DFT results

Within r2SCAN+SOC, TaAu$_{3}$Zn$_{2}$ [P4/mmm] is found to have a computed band gap of 0.00 eV.
SrPtBi$_{2}$ [Cmmm] was studied in HISS, where its lowest optical phonon at the zone centre (negative if imaginary) equals 64.14 cm⁻¹.
Within HSE12+SOC, Cu3Au-type VIr$_{3}$ (under 3 GPa) (remark: without LO-TO splitting) is found to have a top optical phonon of 203 cm⁻¹.
ordered NbSe$_{1.5}$Te$_{0.5}$ [P$\bar{6}$m2] was studied in HSE06+D3(BJ), where its volume equals 21.4 Å³ per atom.
Li2AlO2F [P-3m1] was studied in LAK, where its volume equals 8.0 Å³ per atom.
Within DFT-LDA, ordered ZnSe$_{0.6}$S$_{0.2}$Te$_{0.2}$ [Cm] (+1% biaxial strain parallel to (001)) is found to have a computed smallest direct gap of 0.948 eV.
Mn$_{3}$Si [Fm$\bar{3}$m] was studied in RPA@PBEsol (remark: doubtful: it includes the strain energy of another functional's geometry), where its energy of formation equals -0.32 eV per atom. Experimentally, it has a formation enthalpy of -137 kJ/mol (298 K).
alpha-CaF$_{2}$ (-1% strain applied along the [110] axis) was studied in r2SCAN+D4, where its volume equals 13.3 Å³ per atom. Measurements on unstrained CaF2 (Fm-3m) find a volume of 13.50 Å³/atom (100 K, diffraction).
Within SevenNet-l3i5 (machine-learned potential), BaLaZn$_{2}$Ge$_{2}$ [P$\bar{3}$m1] is found to have an elastic constant C44 of 19.67 GPa, a Poisson's ratio (Hill average) of 0.291, a longitudinal speed of sound in a polycrystal of 3.679 km/s, a transverse speed of sound in a polycrystal of 1.998 km/s and an elastic Debye temperature of 224.9 K.
BaCa$_{2}$La [P4/mmm] was studied in DFT (r2SCAN), where its density of states within about 0.2 eV of the Fermi level equals 1.278 states/eV per atom, its mean Fermi velocity equals 2.131 10⁵ m/s, its shear modulus (Hill average) equals 9.83 GPa, its Young's modulus (Hill average) equals 24.55 GPa, its elastic constant C11 equals 25.36 GPa and its elastic constant C12 equals 10.51 GPa.
Within WC, ordered In$_{0.25}$Ga$_{0.75}$As [Amm2] is found to have an energy of mixing from InAs and GaAs in the P42/mnm structure of 14.67 meV/atom.
Within DFT-LDA, SrHgSn [P6$_{3}$mc] is found to have a density of states within about 0.2 eV of the Fermi level of 0.122 states/eV per atom.
Within PET-MAD-S 1.6 (machine-learned potential), Bi$_{2}$GeO$_{5}$ [Cmc2$_{1}$] (+3% biaxial strain parallel to (001)) is found to have a volume of 15.5 Å³ per atom. In experiments on unstrained Bi2GeO5 (Cmc21), the volume is 14.46 Å³/atom (diffraction).
chalcopyrite CdSnAs$_{2}$ was studied in hybrid DFT (HSE06), where its energy of formation equals -0.21 eV per atom. Experimentally, it has a formation enthalpy of -60.7 kJ/mol.
Within PET-OMat-S (machine-learned potential), ordered Cu$_{2}$ZnSiSe$_{2.5}$S$_{1.5}$ [P1] is found to have a volume of 20.4 Å³ per atom.
Within DFT (r2SCAN), NiAs-type IrSn [P63/mmc] is found to have a density of states within about 0.2 eV of the Fermi level of 0.371 states/eV per atom, a mean Fermi velocity of 8.431 10⁵ m/s, a shear modulus (Hill average) of 62.19 GPa, a Young's modulus (Hill average) of 166.6 GPa, an elastic constant C11 of 212.5 GPa and an elastic constant C12 of 146.0 GPa.
Ta2Nb3VC6 [P3m1] was studied in SCAN (remark: doubtful: it includes the strain energy of another functional's geometry), where its energy of formation equals -0.61 eV per atom.
Within PET-OMat-S (machine-learned potential), KLuO$_{2}$ [R3m] is found to have a lowest optical phonon at the zone centre (negative if imaginary) of 80.95 cm⁻¹, a mean lattice thermal conductivity at 300 K of 9.292 W/(m K), a lattice thermal conductivity across the c axis at 300 K of 11.70 W/(m K), a lattice thermal conductivity along the c axis at 300 K of 4.474 W/(m K) and a mean lattice thermal conductivity at 300 K with a single isotope of each element of 9.339 W/(m K).
Within EV93, Cd$_{2}$MgSeTe$_{2}$ [P3m1] is found to have a computed smallest direct gap of 1.134 eV.
V7W [I4/mmm] was studied in PET-OMat-S (machine-learned potential), where its elastic constant C44 equals 12.05 GPa, its Poisson's ratio (Hill average) equals 0.437, its longitudinal speed of sound in a polycrystal equals 5.089 km/s, its transverse speed of sound in a polycrystal equals 1.698 km/s and its elastic Debye temperature equals 239.9 K.
Within BEEF-vdW, NaSr$_{2}$InI$_{2}$Br$_{4}$ [P1] is found to have a volume of 41.6 Å³ per atom.
Within RPA@r2SCAN, MgSc$_{2}$HfO$_{6}$ [R3] (remark: doubtful: it includes the strain energy of another functional's geometry) is found to have an energy of formation of -3.63 eV per atom.
Within DFT (r2SCAN), InGa3PSb3 [P3m1] is found to have an energy of formation of -0.20 eV per atom.
Cd2SnSSe2 [P3m1] was studied in hybrid DFT (HSE06), where its energy of formation equals -0.51 eV per atom.
Within DD-r2SCANH, ordered Zn$_{0.5}$Cd$_{0.5}$SnP$_{1.5}$As$_{0.5}$ [P1] (+1% biaxial strain parallel to (001)) is found to have a computed smallest direct gap of 1.089 eV.
Zr$_{3}$RuZn$_{2}$ [P4/mmm] was studied in hybrid DFT (HSE06) (remark: without LO-TO splitting), where its top optical phonon equals 235 cm⁻¹.
RbPBr6 [C2/m] (-1.5% biaxial strain in the (001) plane) was studied in DFT (r2SCAN), where its energy relative to the unstrained cell equals 0.713 meV/atom and its mean in-plane stress, positive in tension equals -0.228 GPa.
Within hybrid DFT (HSE06), CsAu [P$\bar{6}$m2] is found to have a lattice constant a of 5.068 Å, a lattice constant c of 4.565 Å, a density of 5.394 g/cm³ and a mean distance to the nearest neighbour of 3.711 Å. When CsAu (CsCl type, Pm-3m) is measured, the density is 7.065 g/cm³.
Zr$_{2}$InN [P6$_{3}$/mmc] (-0.75% strain applied along the [0001] axis) was studied in DFT (PBEsol), where its lowest optical phonon at the zone centre (negative if imaginary) equals 67.35 cm⁻¹.
Within DFT (r2SCAN), LaPdTe [P$\bar{6}$m2] (remark: without LO-TO splitting) is found to have a top optical phonon of 182 cm⁻¹.
In$_{2}$Al$_{2}$N$_{3}$As [Pm] ((001) biaxial strain, ε$_{∥}$ = -3%, ε$_{⊥}$ = 0) was studied in DFT (r2SCAN), where its computed band gap equals 0.00 eV.
Within HISS, SrMgZnGa$_{2}$ [I$\bar{4}$m2] (under 2 GPa) (remark: without LO-TO splitting) is found to have a top optical phonon of 256 cm⁻¹.